Formula & Symmetry & experiment & Functional & Remark & Result \\
\hline
Sc2Hf2O7 & Fd-3m & - & r2SCAN+D3(BJ) & doubtful & harmonic mean of the directional hole effective masses 0.795 m_0 \\
BaCaCdSb₂ & Cmc2₁, orthorhombic & - & PBEsol & without LO-TO splitting & highest-frequency Γ mode without LO–TO splitting 215 cm-1 \\
Na2PH & I4mm & - & PBEsol & - & heat of formation -0.32 eV atom⁻¹ \\
InClBr₂ & P1, triclinic & - & HSE06+D3(BJ) & - & heat of formation -1.22 eV atom⁻¹ \\
Ca₄SnAs₇ & Cm, monoclinic & - & SevenNet-l3i5 (machine-learned potential) & - & largest normal-mode wavenumber at the simulation cell's Brillouin-zone center 199.9 cm-1; CaSn₂–CaAs₂ mixing energy (Cmcm endmembers as reference) -7.265 meV/atom \\
Cu₂GaAlTe₄ & I4̄, tetragonal & - & MACE-MPA-0 (machine-learned potential) & - & elastic tensor component C44 30.83 GPa; ν_VRH 0.298; longitudinal wave speed cL in a polycrystal 3.838 km/s; speed of sound (shear waves, polycrystal) 2.057 km/s; ΘD (elastic) 224.3 K \\
Ag2CdSiS3Se & Cm & - & HLE16 & - & conduction-band effective mass 0.29 m_0 \\
M-YTaO4 & C2/c & YTaO4 (P2/c): Young's modulus 182 GPa (film, nanoindentation) & PET-OMAD-S (machine-learned potential) & - & Hill-averaged shear modulus GH 76.53 GPa; Young's modulus E in the Hill approximation 197.9 GPa; ν_VRH 0.293; longitudinal wave speed cL in a polycrystal 5.845 km/s; speed of sound (shear waves, polycrystal) 3.163 km/s; ΘD (elastic) 458.0 K \\